With HSE06, we obtain for trigonal BaBeHP (space group P3m1) a calculated smallest direct gap of 2.797 eV.

With r2SCAN+SOC, we obtain for rhombohedral Al3HfZn3 (space group R-3m) a calculated band gap of 0.0 eV.

With r2SCAN, we obtain for MgNi2In4 (space group R-3m) a volume of 21 Å³/atom.

Calculations on cubic MnZn (space group Pm-3m) with PBEsol yield a volume of 13 Å³/atom. As measured, it has a volume of 14.47 Å³/atom (diffraction).

Calculations on orthorhombic Ba5P4(001) (space group Cmce) (8.3 Å film) with HSE06 yield an electron affinity of 1.1 eV.

Calculations on hexagonal Mg3Pd(11-20) (space group P6_3/mmc) (9.2 Å film) with r2SCAN yield a mean distance to the nearest neighbour of 2.659 Å, a distance between the film's outermost nuclei of 7.184 Å and a shortest distance between two atoms of 2.534 Å.

Calculations on Li substituting for Pd (14-fold site) in tetragonal Mg2P2Pd5 (space group P4/mmm) (1 in 20) with HSE06 yield a density of states within about 0.4 eV of the Fermi level of 0.191 states/eV per atom.

With r2SCAN, we obtain for tetragonal Pd9TaY2 (space group P4/mmm) a density of states within about 0.4 eV of the Fermi level of 0.169 states/eV per atom.

With SevenNet-l3i5+D3(BJ) (machine-learned potential), we obtain for monoclinic lanthanum scandate (LaScO3) (space group P2_1/m) an energy of formation of -3.5 eV/atom.

With LDA, we obtain for Ni2Zr2Ge3 (space group Cmcm) (remark: doubtful: it includes the strain energy of another functional's geometry) an energy of formation of -0.7 eV/atom.

With PET-OMat-S (machine-learned potential), we obtain for Ga substituting for As in tetragonal AsCaNi2Si (space group I4mm) (1 in 5) a substitution energy of 0.6 eV.

With WC, we obtain for monoclinic Ga3Hf3Zn(001) (space group C2/m) (12.3 Å film) a work function of 4.0 eV.